Calculated properties

Compound  Symmetry  Case  measured  Functional  Result
LiNi4H5  I4/m  spin-orbit: if heavy  -  r2SCAN with the coupling to phonons  electronic heat capacity coefficient calculated with r2SCAN, after any correction for spin-orbit interaction 11.94 mJ/(mol K²)
Sc₃ReOs₂Ge₂B  Amm2, no. 38  (100) surface  -  r²SCAN  surface energy σ 2.13 J m⁻²
Cs2TeSeS  Cc  -  -  r2SCAN+rVV10  formation energy from the elements -1.04 eV atom⁻¹
Ti₃GaC  Pm-3m, no. 221  -  -  r²SCAN  formation energy from the elements -0.70 eV atom⁻¹
SnSb₄As₃  R3m, no. 160  (10-14) surface  -  r²SCAN  surface energy σ 0.23 J m⁻²
HgZn2AsI3  Pmm2  -  -  HSE  theoretical band gap Eg 1.81 eV
MgMoF₆  R-3, no. 148  -  -  r2SCAN+U+rVV10  cell volume per atom 12.6 Å³/atom
CaTiGeO₅  C2/c, no. 15  -  -  HSE06+D3  formation energy from the elements -2.78 eV atom⁻¹
VWO4  P-1  -  -  r2SCAN+U  theoretical band gap Eg 1.03 eV
K₃Na₄Mn₁₂Ga₄As₁₂Te₄  P-3m1, no. 164  -  -  r²SCAN  bulk modulus B 33 GPa
cadmium diphosphide (CdP₂)  I4₁22, no. 98  -  CdP2 (Pna21): volume = 23.07 Å³/atom (diffraction)  r2SCAN+rVV10  cell volume per atom 22.1 Å³/atom
InGaO₃  R-3, no. 148  temperature: 300, bands: hse06, carriers: electrons, doping: 19  -  strained cells' levels (r2SCAN, without spin-orbit coupling)  electron DP constant 7.5 eV
Si₃F₁₀  P2₁, no. 4  -  -  HSE  formation energy from the elements -3.14 eV atom⁻¹
Mg₅HgS₆  C2/c, no. 15  -  -  r²SCAN  magnetic moment 0.00 μB/atom
Cu₃Ga  Pm-3m, no. 221  (111) surface  -  r²SCAN  work function 4.83 eV
LaTa₃O₆  P6₃/mcm, no. 193  -  -  r²SCAN  formation energy from the elements -2.96 eV atom⁻¹
Ca₂Zr₇O₁₆  P-1, no. 2  -  -  r²SCAN  signed distance to the hull of all other phases (positive above) 13 meV per atom
Po₃Se₄  P-1, no. 2  -  -  r2SCAN+rVV10  b-axis plasma frequency 0.42 eV; ωp,c 0.57 eV; ħω_p (largest principal component) 0.66 eV
Ti₂PTe₂  R-3m, no. 166  -  -  r2SCAN+rVV10  bulk modulus B 45 GPa
Ga2GeTe  I-42d  (110) surface  -  r2SCAN+rVV10  surface energy σ 0.72 J m⁻²
ordered Zr₀.₅Ti₀.₅O₂  I4₁/a, no. 88  (114) surface  -  r2SCAN+rVV10  surface energy σ 1.43 J m⁻²
Tl2Hg4AlBr3Cl6  P1  -  -  HSEsol, of the electrons alone, at long wavelengths  Δn 0.299; refraction index 1.927
strontium molybdenum trioxide (SrMoO₃)  Pm-3m, no. 221  start: r²SCAN  -  G0W0 from r2SCAN  Z(EF) from r2SCAN-based G0W0 0.62; G0W0/r2SCAN relative band narrowing at EF 7 %; occupied bandwidth from G₀W₀ on top of r²SCAN 1.93 eV
Ag₃NOF₈  P4/n, no. 85  (101) surface  -  r2SCAN+rVV10  surface energy σ 0.36 J m⁻²
HfSn2O6  P42/mnm  temperature: 300  -  Boltzmann equation in PET-MAD, on a structure that the potential relaxed and DFT didn't  κC/(κP + κC) at 300 K (phonon BTE, ML potential) 1.48 %; four-phonon scattering fraction for heat-carrying phonons at 300 K (BTE, MLIP) 3.5 %; MLIP-BTE mean free path Λ50 at 50% thermal conductivity accumulation at 300 K 84.9 nm; phonon thermal conductivity along a at 300 K from the BTE with MLIP force constants 24.68 W/mK; κ_lat along the b axis at 300 K from the phonon Boltzmann equation with a machine-learned potential 24.68 W/mK; κL,c(300 K) from MLIP + phonon BTE 26.90 W/mK
ZnGaNOF₆  P3, no. 143  -  -  the Bethe-Salpeter equation for an X-ray absorption spectrum (on r2SCAN's bands)  N K-edge XANES first-peak cross section (BSE) 17.11 Mb
ordered In₀.₂₅Al₀.₇₅Sb  P-43m, no. 215  -  -  full matrix elements in PBEsol, on HSE06's bands  μp (full-matrix-element calculation) 420 cm2/V·s
sulvanite-type copper vanadium telluride  P-43m, no. 215  -  -  r2SCAN+rVV10  magnetic moment 0.00 μB/atom
BaGa₄  I4/mmm, no. 139  -  -  optB86b-vdW  formation energy from the elements -0.50 eV atom⁻¹
WRu2Zn  Fm-3m  -  -  HSE  theoretical band gap Eg 0.00 eV
Ca3InTe4  Pm-3m  (210) surface  -  r²SCAN  surface energy σ 0.45 J m⁻²
La6IrO12  R-3  -  -  r²SCAN  cutoff MFP giving half of the total lattice thermal conductivity at 300 K by the BTE with the r2SCAN meta-GGA 37.8 nm; four-phonon (4ph) share of scattering among the phonons responsible for heat transport at 300 K from the Peierls–Boltzmann equation in r2SCAN 4.8 %; lattice heat conductivity over linear thermal expansivity (λ_lat/α) at 300 K with the r2SCAN functional 0.46 MW/m